{"compound": "BaMg₅Bi₄", "space_group": "P-3m1", "method": "r2SCAN+rVV10", "remark": "without LO-TO splitting", "highest optical phonon frequency at Γ [cm^-1]": 238}
{"compound": "3R-CaSi2", "space_group": "R-3m", "experiment": "resistivity = 33.2 μΩ cm (3-layer polytype, polycrystal, 273 K)", "method": "DFT-r2SCAN", "electrical resistivity at 300 K [uOhm cm]": 42.0}
{"compound": "CaF2-type PtGa₂", "experiment": "resistivity = 19.05 μΩ cm (single crystal, 293 K, four-probe)", "method": "PBEsol with spin–orbit coupling", "electrical resistivity at 300 K [uOhm cm]": 12.0}
{"compound": "half-Heusler NbIrGe", "method": "r2SCAN with spin–orbit coupling", "remark": "The undoped crystal's own electrons and holes change the coefficient by 10 μV/K or more up to 10¹⁹ per cm³ at 900 K, and the second set's often at heavier doping and lower temperature too. Those values hang on the gap, and on giving electrons and holes the same relaxation time. HSE06 gives these bands a gap of 1.27 eV", "thermoelectric power of the undoped crystal at 600 K with density-of-states scattering [uV/K]": -690, "thermoelectric power of the undoped crystal at 900 K with density-of-states scattering [uV/K]": -469}
{"compound": "Sr₄Al₆O₁₂(SO₄) (strontium sulphoaluminate)", "space_group": "I-43m", "system": "free holes", "method": "HSE06 with spin–orbit coupling", "Seebeck coefficient at 900 K and a carrier concentration of 1e+18 cm⁻³ [uV/K]": 718, "Seebeck coefficient at 900 K and a carrier concentration of 1e+19 cm⁻³ [uV/K]": 520, "Seebeck coefficient at 900 K and a carrier concentration of 1e+20 cm⁻³ [uV/K]": 323, "Seebeck coefficient at 900 K and a carrier concentration of 1e+21 cm⁻³ [uV/K]": 137}
{"compound": "VCl₅ (vanadium(V) chloride)", "space_group": "P-1", "method": "r2SCAN+rVV10", "vibrational Helmholtz energy A_vib at 50 K [meV/atom]": 36, "vibrational Helmholtz energy A_vib at 100 K [meV/atom]": 31, "vibrational Helmholtz energy A_vib at 200 K [meV/atom]": 12, "vibrational Helmholtz energy A_vib at 298 K [meV/atom]": -18, "vibrational Helmholtz energy A_vib at 600 K [meV/atom]": -151, "vibrational Helmholtz energy A_vib at 1000 K [meV/atom]": -385}
{"compound": "Cu₃TaTeSe₂S", "space_group": "Cm", "method": "DFT-r2SCAN", "Fröhlich α (holes)": 0.092, "binding energy of the hole polaron [meV]": 3.0, "hole effective mass including the polaron correction [m_0]": 0.59, "mean longitudinal optical phonon energy [meV]": 32}
{"compound": "WO₃ (tungstia)", "space_group": "P2₁2₁2₁", "system": "absolute temperature 600 K", "method": "DFT-r2SCAN", "phonon frequency below which 50% of the heat is carried for a grain size of 100 nm [cm^-1]": 91, "phonon frequency below which 90% of the heat is carried for a grain size of 100 nm [cm^-1]": 361}
{"compound": "Na₂Al(OH)₄Cl", "space_group": "P4/nmm", "method": "DFT-r2SCAN", "remark": "without LO-TO splitting", "highest optical phonon frequency at Γ [cm^-1]": 3706}
{"compound": "RbFe3(SeO4)2(OH)6", "space_group": "R-3m", "method": "r2SCAN+U", "Rb-projected mean phonon frequency [cm^-1]": 103, "Fe-projected mean phonon frequency [cm^-1]": 245, "H-projected mean phonon frequency [cm^-1]": 1656, "Se-projected mean phonon frequency [cm^-1]": 336, "O-projected mean phonon frequency [cm^-1]": 436}
{"compound": "MnPtS₄", "space_group": "C2/m", "system": "absolute temperature 600 K", "method": "r2SCAN+rVV10", "phonon frequency at which cumulative κ_lat reaches 50% of the total [cm^-1]": 81, "phonon frequency at which cumulative κ_lat reaches 90% of the total [cm^-1]": 140}
{"compound": "Ag3Ga(PO4)2", "space_group": "C2/m", "system": "electrons", "method": "HSE06 with spin–orbit coupling", "(PF/τ)_max (300 K) [×10¹⁰ W/(m K² s)]": 3.0, "(PF/τ)_max (600 K) [×10¹⁰ W/(m K² s)]": 8.1, "(PF/τ)_max (900 K) [×10¹⁰ W/(m K² s)]": 14}